At the r2SCAN+rVV10 level, a Cu-for-Zn substitution (CuZn) (site 2 of 2) in ordered Mg$_{0.2}$Zn$_{0.8}$O (space group I4/mmm) (1/20 substitution) shows a calculated widest gap near the Fermi level of 0.692 eV and a calculated gap between filled and empty levels of 0.692 eV. In the lab, Mg0.2Zn0.8O (alloy, wurtzite, P63mc) shows an optical gap of 3.75 eV (film, 300 K, nominal composition, Mg fraction 0.1725 by EDX, Tauc plot of absorption).

According to DFT-LDA, CdBeSeTe (space group P3m1) has a calculated widest gap near the Fermi level of 1.012 eV and a calculated gap between filled and empty levels of 1.012 eV.

According to DFT (PBEsol), a Cl-for-S substitution (ClS) (4-fold site) in PbSbS$_2$Br (space group C2/m) (1/12 substitution) has a calculated widest gap near the Fermi level of 0.966 eV and a calculated gap between filled and empty levels of 0.000 eV.

According to DFT (PBEsol), Zn substituting for Al (site 2 of 2) in Ga2AlN3 (space group P3m1) (16.7% Zn) has a calculated widest gap near the Fermi level of 2.274 eV and a calculated gap between filled and empty levels of 0.000 eV. Experimentally, Ga2AlN3 (alloy, P63mc) has a band gap of 4.09 eV (film, photoluminescence peak).